DFT results

Experiment gives LiZnPS4 (I-4) an optical gap of 3.38 eV (at an unstated temperature). LiZnPS4 (I-4) was studied in mBJ, where its calculated E_g equals 3.61 eV. Cs₂BaV₄O₁₂ (cesium barium vanadium oxide) (#123) was studied in r2SCAN meta-GGA, where its calculated E_g equals 3.08 eV. NaLiMg₂F₆ (sodium lithium magnesium fluoride) (#38) (biaxially strained by +1% in the (100) plane) was studied in GLLB-SC, where its calculated E_g equals 12.79 eV. InAlO₃ (indium aluminum oxide) (#146) (biaxially strained by +2.25% in the (0001) plane) was studied in HSE06@PBE, where its calculated E_g equals 3.67 eV. Within WC, GaBP₂ (#160) is found to have a calculated E_g of 0.28 eV. Within SCAN, Sn3GeO8 (P2/m) is found to have a calculated E_g of 1.18 eV. ZnFeO₂ (zinc iron oxide) (#123) was studied in HSEsol, where its calculated E_g equals 0.00 eV. Within HSE06 hybrid DFT, Ba₄AlFeNb₂O₁₂ (#38) (uniaxially strained by +4.5% along [010], zero transverse strain) is found to have a calculated E_g of 2.06 eV.